- Ga2TeSe, free-standing 2D crystal: HLE17 computed minimum vertical band gap 1.783 eV
- tetragonal Ca2B2SiO7 in P-421m, tetragonal, -2% axial strain in the [100] direction: evGW@r²SCAN computed minimum vertical band gap 9.573 eV
- cubic SiCl4 in I-43m, cubic, under 2 GPa pressure: QSGW computed minimum vertical band gap 10.24 eV
- monoclinic Mg6Te5Se in C2/m, monoclinic, under +1.2% shear between [001] and [010]: DFT-HSE06 computed minimum vertical band gap 1.179 eV, E_strain 0.393 meV atom⁻¹, stress in shear 0.418 GPa
- ZnAl2Se4 in R-3m, +3% biaxial strain in the (0001) plane: r²SCAN+D4 computed minimum vertical band gap 1.553 eV [expt.: unstrained ZnAl2Se4 (I-4): band gap = 3.52 eV (13 K, optical energy gap)]
- monoclinic AlGaNb2O8 in Cm, monoclinic, +1% axial strain in the [001] direction: DFT-PBEsol computed minimum vertical band gap 3.818 eV
- tetragonal Mg2HgZn2Te5 in I-4m2, tetragonal: r²SCAN+D4 computed minimum vertical band gap 1.416 eV
- trigonal AlAgMo2O8 in P-3m1, trigonal, in the unit cell of ScAgMo2O8: DD-r²SCANH computed minimum vertical band gap 6.540 eV
- wurtzite GeC in P63mc, hexagonal: DFT (LDA) computed minimum vertical band gap 2.939 eV
- orthorhombic Sc3Ga2Al3P8 in Cmm2, orthorhombic: TPSS computed minimum vertical band gap 0.973 eV
- In2GaTeSe2 in Cm, -3% uniaxial strain along [100], other dimensions held: HSE06+D3 computed minimum vertical band gap 1.467 eV
- monoclinic CdAl2O4 in P21/m, monoclinic, +2% isotropic strain within the (001) plane: DFT (LDA) computed minimum vertical band gap 2.602 eV
- BaSrBi4O8 in Cm: HSE06+D3 (remark: doubtful: this method may have relaxed the cell to another structure than the given one) computed minimum vertical band gap 4.013 eV
- C5H5NTe3 in P-1: HSE06+D3(BJ) computed minimum vertical band gap 0.931 eV, directionally averaged hole effective mass (harmonic mean) 1.069 m₀
- rhombohedral Al4As3Sb in R3m, rhombohedral, uniaxial [0001] strain of +2%, laterally clamped: LAK computed minimum vertical band gap 1.183 eV
- monoclinic ScTaS4 in P2/m, monoclinic, (100) in-plane biaxial strain of +2.4%, no out-of-plane cell relaxation: HSE06+D3 computed minimum vertical band gap 1.086 eV, E_strain 11.79 meV atom⁻¹, mean in-plane stress σ∥ (positive = tensile) 3.616 GPa